Calculated properties

r2SCAN meta-GGA gives V₄Rh₅Sb₅ [I4̄, #82] an average volume per atom of 19.2 A^3/atom. r2SCAN meta-GGA predicts that Co5Ni5Pt2 [C2/m] has an average volume per atom of 11.6 A^3/atom. r²SCAN+rVV10 gives RbP₇ [Pbcm, #57] an average volume per atom of 24.7 A^3/atom. r2SCAN meta-GGA predicts that Ba₈PdPt₂In [P2/m, #10] has an average volume per atom of 47.7 A^3/atom. r2SCAN meta-GGA gives Cs6CdF8 [R-3] an average volume per atom of 24.1 A^3/atom. r²SCAN+rVV10 predicts that Np₂O₂Cl₅ [Cmmm, #65] has an average volume per atom of 25.8 A^3/atom. r2SCAN meta-GGA predicts that Fr₂HgF₄ [I4/mmm, #139] has an average volume per atom of 23.2 A^3/atom. r²SCAN+U+rVV10 predicts that MnCrI4 [C2/m] has an average volume per atom of 33.4 A^3/atom. r²SCAN+rVV10 predicts that diarsenic tetraiodide [P1̄, #2] has an average volume per atom of 38.0 A^3/atom. r2SCAN meta-GGA gives ScZr₃Zn₈ [P3m1, #156] an average volume per atom of 16.6 A^3/atom. r2SCAN meta-GGA gives BBO [Imma, #74] an average volume per atom of 11.2 A^3/atom. Experiment gives BaB2O4 (R3c) a volume of 13.84 Å³/atom (123 K, diffraction). r2SCAN meta-GGA predicts that Ba₄Nb₂TeO₁₂ [R3m, #160] has an average volume per atom of 14.5 A^3/atom. r2SCAN meta-GGA predicts that La₂VZnN [P4/mmm, #123] has an average volume per atom of 21.7 A^3/atom. r2SCAN meta-GGA predicts that Sr2Pd2Ag [C2/c] has an average volume per atom of 24.4 A^3/atom. r2SCAN meta-GGA gives Sc3InS [Pm-3m] an average volume per atom of 22.2 A^3/atom. r²SCAN+rVV10 predicts that cubic potassium hexabromostannate has an average volume per atom of 32.1 A^3/atom. r2SCAN meta-GGA predicts that Cs₃NaBe₂F₈ [P3̄m1, #164] has an average volume per atom of 17.1 A^3/atom. r2SCAN meta-GGA predicts that Ru₂GaSb [Fm3̄m, #225] has an average volume per atom of 15.1 A^3/atom. r²SCAN+U gives potassium copper fluoride [P4/mbm, #127] an average volume per atom of 13.3 A^3/atom. As measured, KCuF3 (I4/mcm) has a volume of 13.49 Å³/atom (diffraction). r2SCAN meta-GGA gives Rb3Na2ReO6 [C2/m] an average volume per atom of 17.6 A^3/atom. r²SCAN+rVV10 gives (ClO2)RuF6 [P2/c] an average volume per atom of 13.6 A^3/atom. r2SCAN meta-GGA predicts that Sc₄Bi₂O [I4/mmm, #139] has an average volume per atom of 21.1 A^3/atom. r²SCAN+rVV10 predicts that Y₄GaI₅ [C2/m, #12] has an average volume per atom of 33.5 A^3/atom. r2SCAN meta-GGA gives SrZn₃Ga₂ [C2/m, #12] an average volume per atom of 19.5 A^3/atom. r2SCAN meta-GGA predicts that Ti₄CoNiAs₂ [Pm, #6] has an average volume per atom of 14.8 A^3/atom. r2SCAN meta-GGA predicts that YIr₂GeSi [P4/nmm, #129] has an average volume per atom of 17.1 A^3/atom. r2SCAN meta-GGA gives LaRhPdIn2 [P4/nmm] an average volume per atom of 22.5 A^3/atom. r²SCAN+rVV10 predicts that Cs₂HgTiS₄ [Fddd, #70] has an average volume per atom of 31.8 A^3/atom. r²SCAN+rVV10 gives C₂₁H₂₈N₂O₆ [P1, #1] an average volume per atom of 8.5 A^3/atom. r2SCAN meta-GGA gives Mo2Co3Ir3 [P-6m2] an average volume per atom of 13.2 A^3/atom. r²SCAN+U predicts that ZnCoPu₂O₈ [Cmmm, #65] has an average volume per atom of 12.2 A^3/atom. r2SCAN meta-GGA predicts that KUTaO₆ [Imma, #74] has an average volume per atom of 17.4 A^3/atom.